formula & symmetry & theory & atomic volume [Å³ per atom] & experimental value \\
\hline
In2SnSe & I-42d & HSE06+D3 & 32 & - \\
Mo₄Gd₄O₁₁ & Pbam & r2SCAN+U & 14 & volume = 12.93 Å³/atom (293 K, diffraction) \\
ordered Ga₀.₇₅Al₀.₂₅N & Pm & r2SCAN+rVV10 & 11 & - \\
C₅N₄ & R3c & DFT-r2SCAN & 16 & - \\
Y₂NS & R3̄m & DFT-r2SCAN & 18 & - \\
La₄O & Pm3̄m & DFT-r2SCAN & 28 & - \\
NiSb₂O₄ & P4₂/mbc & r2SCAN+U+rVV10 & 15 & volume = 14.79 Å³/atom (diffraction) \\
SrIn2O4 & Pnma & DFT-HSE06 & 13 & volume = 13.10 Å³/atom (diffraction) \\
TiVP & Pnma & DFT-r2SCAN & 13 & - \\
HfRb₄O₄ & P2₁/c & DFT-r2SCAN & 23 & - \\
AcNaS₂ & I4₁/amd & DFT-r2SCAN & 28 & - \\
Heusler Co2TiAl & Fm-3m & DFT-r2SCAN & 12 & - \\
MnWB₂ & Amm2 & DFT-r2SCAN & 10 & - \\
AlAgGeTe₄ & I4̄ & r2SCAN+rVV10 & 31 & - \\
Al3CrO6 & R3 & DFT-r2SCAN & 9 & - \\
In₂Si₂O₇ & P2₁/c & DFT-r2SCAN & 12 & In2Si2O7 (C2/m): volume = 11.89 Å³/atom (300 K, diffraction) \\
YInTe2 & R-3m & DFT-r2SCAN & 34 & - \\
LaIr3 & R-3m & r2SCAN+rVV10 & 18 & - \\
half-Heusler ScAuSn & F-43m & DFT-r2SCAN & 23 & volume = 22.04 Å³/atom (diffraction) \\
GeS₂ & P6₃mc & optB86b-vdW & 20 & GeS2 (I-42d): volume = 22.88 Å³/atom (diffraction) \\
ordered ZnSnSb₁.₅P₀.₅ & C2 & r2SCAN+rVV10 & 29 & - \\
sulvanite NbCu₃S₄ & - & r2SCAN+rVV10 & 20 & volume = 20.80 Å³/atom (294 K, diffraction) \\
CaMg₃C₄O₁₂ & R3̄ & DFT-r2SCAN & 10 & CaMg3C4O12 (R32): volume = 10.20 Å³/atom (diffraction) \\
A15 V3Pt & Pm-3n & OFR2 & 14 & volume = 13.89 Å³/atom (diffraction) \\